Calculated properties

NaLaHg2Ti4O12 (space group Imm2); r²SCANh (remark: without LO-TO splitting); highest optical phonon frequency at Γ: 804 cm⁻¹
Nb4Ti5Al2Li4O25 (space group P1); HSEsol (remark: without LO-TO splitting); highest optical phonon frequency at Γ: 1051 cm⁻¹
Ba2Sr(BO3)2 (space group C2/c); r²SCAN0 (remark: without LO-TO splitting); highest optical phonon frequency at Γ: 1281 cm⁻¹
silicon dicarbide (space group P43212); r²SCANh (remark: without LO-TO splitting); highest optical phonon frequency at Γ: 962 cm⁻¹
zinc-blende GeSi; HSE06+D3 (remark: without LO-TO splitting); highest optical phonon frequency at Γ: 436 cm⁻¹ [measured: Si0.5Ge0.5 (diamond-type random alloy, Fd-3m): highest zone-centre phonon = 490 cm⁻¹ (film, 300 K, Raman scattering)]
AlScN2 (space group Pna21); r2SCAN (remark: without LO-TO splitting); highest optical phonon frequency at Γ: 746 cm⁻¹
B2P2O7F2 (space group P3); r2SCAN (remark: without LO-TO splitting); highest optical phonon frequency at Γ: 1260 cm⁻¹
AlZn2CsTe4 (space group P2/c); HSEsol (remark: without LO-TO splitting); highest optical phonon frequency at Γ: 343 cm⁻¹